Calculated properties

Formula & Symmetry & System & Theory & Remark & Result & experiment \\
\hline
La$_2$HfO$_5$ & No. 15 & no spin & r²SCAN & - & density 7.31 g/cm³; cohesive energy 7.30 eV/atom & - \\
AsF$_5$ & No. 59 & - & r2SCAN+D4 & - & lattice energy 41.3 kJ/mol & - \\
HoScO$_2$Cl$_2$ & No. 59 & - & HSE06 & 4f levels left out & calculated band gap 4.54 eV & - \\
KMo$_3$S$_3$ & No. 176 & - & r²SCAN & - & formation energy -0.95 eV/atom & - \\
NaInTe$_2$ & No. 122 & - & r²SCAN & - & density 4.25 g/cm³; energy above competing phases -15 meV/atom; cohesive energy 2.76 eV/atom & - \\
KGdO$_2$ & No. 166 & - & r2SCAN+rVV10 & - & bulk modulus 88 GPa & - \\
Pb2ZnWO6 & Cm & - & HSE06 & - & calculated least direct gap 3.44 eV & - \\
CsTlMgSe$_2$ & No. 119 & - & HSEsol & - & magnetic moment 0.00 μB/atom & - \\
GdOI$_2$ & No. 12 & - & r2SCAN+rVV10 & - & formation energy -2.20 eV/atom & - \\
HoTm$_3$O$_6$ & No. 146 & - & PBE & - & density 9.01 g/cm³; energy above competing phases 50 meV/atom & - \\
Mg$_3$As$_2$Cl$_{12}$ & No. 143 & - & r2SCAN+rVV10 & - & formation energy -1.59 eV/atom & - \\
KC$_8$Br & No. 65 & - & r2SCAN+rVV10 & - & formation energy -0.35 eV/atom & - \\
cubic BaZrO3 & Pm-3m & - & PBE0 & - & magnetic moment 0.00 μB/atom & - \\
U(OH)3Cl & R3m & - & r2SCAN+rVV10 & - & density 5.85 g/cm³; energy above competing phases 74 meV/atom; cohesive energy 4.78 eV/atom & - \\
LaRhIn & P-62m & no spin & r²SCAN & - & volume 23.2 Å³/atom & - \\
Lu$_2$Se$_3$ & No. 62 & - & r²SCAN & - & volume 23.3 Å³/atom & - \\
RbLuS$_2$ & No. 166 & - & DD-r2SCANH with spin-orbit coupling & - & excess of the least direct gap over the band gap by DD-r2SCANH 0.91 eV & - \\
K$_3$Mo$_2$Br$_3$Cl$_6$ & No. 1 & - & r2SCAN+U+rVV10 & - & volume 28.1 Å³/atom & - \\
Cu$_2$FeSiS$_4$ & No. 115 & - & r²SCAN & - & density 3.91 g/cm³; cohesive energy 4.04 eV/atom; states at Fermi level 0.429 per eV per atom & Cu2FeSiS4 (orthorhombic, Pmn21): density 3.85 g/cm³ (calculated from X-ray cell) \\
SrLaNiRuO$_4$ & No. 119 & - & r2SCAN+U & - & formation energy -2.18 eV/atom & - \\
WMnGa$_4$ & No. 181 & - & r²SCAN & - & magnetic moment 0.51 μB/atom & - \\
BaSrBe4P4 & C2/m & - & r²SCAN & - & formation energy -0.85 eV/atom & - \\
K$_2$PdCl$_4$ & No. 123 & - & HSE06+D3 & - & calculated band gap 3.14 eV & optical gap 1.83 eV (single crystal, 8 K, optical absorption) \\
Mg2AlSi2N5 & P1 & - & r²SCAN & - & volume 10.5 Å³/atom & - \\
CaHBO$_3$ & No. 4 & - & HSE06 & - & calculated band gap 6.40 eV & - \\
NaSbTeSe & No. 19 & - & r2SCAN+rVV10 & - & density 5.03 g/cm³; energy above competing phases 18 meV/atom; cohesive energy 2.91 eV/atom & - \\
Ba2PaHfO6 & Fm-3m & - & PBE & - & calculated band gap 0.00 eV & - \\
TlI3 & Pnma & - & r2SCAN+rVV10 & - & calculated band gap 1.67 eV & - \\
BaAl$_3$Si$_3$ & No. 223 & - & r²SCAN & - & calculated band gap 0.00 eV & - \\
TlCl2 & P4/nbm & - & r2SCAN+rVV10 & - & density 5.01 g/cm³; energy above competing phases 13 meV/atom; cohesive energy 2.70 eV/atom & TlCl2 (scheelite type, I41/a): density 4.64 g/cm³ \\
Rb$_2$FeF$_6$ & No. 139 & - & r²SCAN & - & volume 16.7 Å³/atom & - \\
SrZnNF & No. 129 & - & r2SCAN+rVV10 & - & calculated band gap 1.77 eV & - \\